Calculated properties

compound, symmetry, theory, average volume per atom [A^3/atom], observed
Sn5Se7, "C2/m, #12", r2SCAN+rVV10, 26.7, -
chalcopyrite GaCuTe2, "I-42d, #122", HSE06+D3, 26.2, -
Mn13Ge2, "C2/m, #12", r2SCAN, 14.7, -
AuMgY, "P-62m, #189", r2SCAN, 22.6, -
Mo4Gd4O11, "Pbam, #55", r2SCAN+U, 13.6, "volume 12.93 Å³/atom (293 K, diffraction)"
MgCrO4, Cmcm, r2SCAN+rVV10, 11.8, volume 11.78 Å³/atom (diffraction)
Nd2SrO4, "Fd-3m, #227", r2SCAN, 18.7, -
TiThO4, "I41/amd, #141", r2SCAN, 14.9, -
WNb3Se8, "Pm, #6", optB86b-vdW, 21.4, -
AgP2, "P21/c, #14", HSE06, 19.0, volume 18.76 Å³/atom (diffraction)
Fe12Ce2P7, "P-6, #174", r2SCAN, 12.5, -
Ca2PBr, "R-3m, #166", r2SCAN+rVV10, 26.7, -
Al5AgTe8, "P-42m, #111", r2SCAN+rVV10, 31.1, -
alpha-Fe2O5P, -, r2SCAN+U, 11.2, "Fe2O5P (I41/amd): volume 11.13 Å³/atom (17 K, diffraction)"
SnClF, "Pnma, #62", HSE06+D3, 22.0, volume 22.59 Å³/atom (diffraction)
MoTe2, R3m, HSE06+D3, 23.1, MoTe2 (P63/mmc): volume 24.96 Å³/atom (diffraction)
BiPtSb, "P213, #198", r2SCAN, 24.4, -
Ag3Pd4, "R-3m, #166", r2SCAN, 15.8, -
In5ZnHo, "P4/mmm, #123", r2SCAN+rVV10, 23.6, -
Rh3Si5, P21/c, r2SCAN, 14.6, -
Mn2LaP2, "I4/mmm, #139", r2SCAN, 18.5, -
PdP2O6, "Pmna, #53", r2SCAN+rVV10, 13.0, volume 13.41 Å³/atom (diffraction)
NbTiC2, "R-3m, #166", r2SCAN, 10.7, -
MgBa2As2, "Ibam, #72", r2SCAN+rVV10, 31.7, -